DFT results

NaYI4 in No. 13
functional: r2SCAN
shear modulus: 5 GPa
Young's modulus: 12 GPa

2H β-GaSe
functional: DD-r2SCANH with spin-orbit coupling
calculated band gap: 2.22 eV
measured: band gap 2.0 eV

SrYCuS3 in Pnma, (101) surface
functional: r2SCAN
surface energy: 0.64 J/m2

Ba2CoGe2O7 in P-421m, (201) surface
functional: r2SCAN
ionization energy: 4.63 eV

(001) SmMnSi surface in No. 129
functional: r2SCAN
remark: on (001), N next to Sm, H to Si and Sm
barrier to splitting adsorbed NH3 in r2SCAN: 0.94 eV
barrier to splitting gaseous NH3 in r2SCAN: 0.12 eV
energy of NH3's fragments side by side in r2SCAN: -1.36 eV
transition-state energy for splitting NH3 in r2SCAN: 0.117 eV

PdSnSe in P213, (110) surface
functional: r2SCAN+rVV10
work function: 5.12 eV

(001) Hg3BeS4 surface in No. 121
functional: the study of adsorption in HSE06 (starting from r2SCAN+rVV10's structures)
adsorption energy of H by HSE06: 0.72 eV

tetragonal perovskite SrTaO2N
functional: HSE06 with spin-orbit coupling where it matters, at 300 K
density-of-states mass of the electrons in HSE06: 0.78 mₑ

Sb4Te2SeS3 in No. 26
functional: r2SCAN+rVV10
calculated band gap: 0.83 eV

Mg2SnGeP4 in No. 82
functional: HSE06 with spin-orbit coupling where it matters, averaged at 300 K, over all directions
mean hole mass in HSE06: 0.61 mₑ

(20-1) FeCo4Ga surface in No. 12
functional: r2SCAN
surface energy: 2.20 J/m2

ZnIn2SnP4 in No. 121
functional: r2SCAN+rVV10
energy of formation: -0.30 eV/atom

NaTaN2 in No. 166
functional: r2SCAN+rVV10
bulk modulus: 151 GPa

HfTaSe4 in No. 12
functional: vdW-DF-cx
net moment: 0.00 μB/atom

CdBe4Te5 in No. 119
functional: HSE06+D3
net moment: 0.00 μB/atom

BaCa2Si3O9 in No. 2
functional: a hybrid's calculation of manganese's light (HSE06 ΔSCF on r2SCAN+U's structure, scaled to measurement)
energy of Mn²⁺'s emission: 2.16 eV

V12IrGe3 in No. 47
functional: r2SCAN
density: 7.97 g/cm³
energy above competing phases: 4 meV/atom
cohesive energy: 5.10 eV/atom
states at Fermi level: 1.06 per eV per atom

KYP2O7 in No. 11
functional: a fit to the RPA's screening (on r2SCAN's bands)
inverse range of the screening: 1.36 Å⁻¹

Hf4GeC2 in No. 63
functional: r2SCAN+rVV10
density: 12.41 g/cm³
energy above competing phases: 45 meV/atom
cohesive energy: 7.53 eV/atom
states at Fermi level: 0.33 per eV per atom

(010) MgZr6N surface in No. 2
functional: r2SCAN
remark: on (010), O next to Mg and Zr, H to Zr
barrier to splitting adsorbed H2O in r2SCAN: 0.13 eV
energy of H2O's fragments side by side in r2SCAN: -3.22 eV
transition-state energy for splitting H2O in r2SCAN: -0.897 eV

LiY3Al2 in No. 164
functional: r2SCAN
energy of the cheapest swap of two unlike atoms: -0.20 eV

(111) Pd3Pb surface in No. 221
functional: RPBE
adsorption energy of H by RPBE: -0.51 eV

RbPt4Ge4 in No. 87
functional: r2SCAN
bulk modulus: 108 GPa

Sc2InC in No. 194
functional: r2SCAN
energy of formation: -0.68 eV/atom